Computed values

| formula | space group | system | experiment | functional | remark | result |
|---|---|---|---|---|---|---|
| defect chalcopyrite ZnGa$_2$Se$_4$ | - | Bi-for-Zn substitution (Bi$_\text{Zn}$), sublattice concentration 1/5 | undoped ZnGa2Se4 (defect chalcopyrite, I-4): band gap 2.2 eV (298 K, approximate) | DD-RSH-CAM | - | computed largest energy gap near the Fermi level 1.629 eV; computed HOMO-LUMO gap 0.838 eV; net spin magnetic moment per cell 1 μ_B; maximum atom-resolved spin moment 0.286 μ_B |
| trigonal Cd$_3$STe$_2$ | P3m1 | - | - | SCAN | - | computed largest energy gap near the Fermi level 0.427 eV; computed HOMO-LUMO gap 0.427 eV |
| monoclinic Hf$_3$Si$_3$N$_8$ | C2 | In-for-Si substitution (In$_\text{Si}$) (site 2 of 2), sublattice concentration 1/6 | - | DFT-LDA | - | computed largest energy gap near the Fermi level 1.992 eV; computed HOMO-LUMO gap 0.000 eV |
| triclinic Ga$_4$Al$_3$As$_7$ | P1 | neutral As on the Ga site (As$_\text{Ga}$) (site 2 of 2), calculated in a cell of 42 atoms | - | TPSSh | - | computed largest energy gap near the Fermi level 1.140 eV; computed HOMO-LUMO gap 1.140 eV |
| orthorhombic Mg$_2$SiO$_4$ | Cmc2$_1$ | Cr-for-Si substitution (Cr$_\text{Si}$), sublattice concentration 1/6 | undoped Mg2SiO4 (forsterite, Pnma): band gap 8.8 eV (298 K, approximate value) | r²SCAN | doubtful | computed largest energy gap near the Fermi level 1.511 eV |
| cubic CaSiO3 perovskite | Pm-3m | Nb substituting for Ca, 1 in 8 | - | mBEEF | - | computed largest energy gap near the Fermi level 3.064 eV; computed HOMO-LUMO gap 0.000 eV |
| monoclinic ZnN$_6$ | C2 | As-for-Zn substitution (As$_\text{Zn}$), sublattice concentration 1/4 | - | HSEsol | doubtful: the cell isn't fully relaxed | computed largest energy gap near the Fermi level 1.837 eV; computed HOMO-LUMO gap 1.837 eV; net spin magnetic moment per cell 1 μ_B; maximum atom-resolved spin moment 0.249 μ_B |
| InAl2As3 | P1 | Cd substituting for In (site 2 of 2), 1 in 4 | - | HSE | - | computed largest energy gap near the Fermi level 1.401 eV; computed HOMO-LUMO gap 0.000 eV |
| As2Br2MoW | No. 156 | - | - | HSE06+D3(BJ) | - | computed largest energy gap near the Fermi level 0.987 eV; computed HOMO-LUMO gap 0.987 eV |
| hexagonal GaTe | P6$_3$/mmc | Pt-for-Te substitution (Pt$_\text{Te}$), sublattice concentration 1/16 | GaTe (P63/mmc): smallest direct gap 1.45 eV (film, optical transmission) | DD-RSH-CAM | - | computed largest energy gap near the Fermi level 0.717 eV; computed HOMO-LUMO gap 0.717 eV |
| trigonal InSiTe$_3$ | P-31m | Sn-for-Si substitution (Sn$_\text{Si}$), sublattice concentration 1/6 | - | DD-RSH-CAM | - | computed largest energy gap near the Fermi level 1.095 eV; computed HOMO-LUMO gap 1.095 eV |
| monoclinic CuSO$_3$ | C2/m | - | - | HSE03 | doubtful | computed largest energy gap near the Fermi level 2.320 eV |
| orthorhombic AgBF$_4$ | Cmcm | - | - | DD-r2SCANH | - | computed largest energy gap near the Fermi level 8.494 eV; computed HOMO-LUMO gap 8.494 eV |
| CsNiC2N2Br | I4/mmm | neutral Ni-on-Br antisite, 28-atom cell | - | HSE | - | computed largest energy gap near the Fermi level 1.342 eV; computed HOMO-LUMO gap 1.342 eV; net spin magnetic moment per cell 5 μ_B; maximum atom-resolved spin moment 1.718 μ_B |
| K3NaCu2As2 | Pm | - | - | SOGGA11 | - | computed largest energy gap near the Fermi level 0.995 eV; computed HOMO-LUMO gap 0.995 eV |
| cation-ordered rock salt Li$_3$NbO$_4$ | - | - | - | HSE | - | computed largest energy gap near the Fermi level 5.653 eV; computed HOMO-LUMO gap 5.653 eV |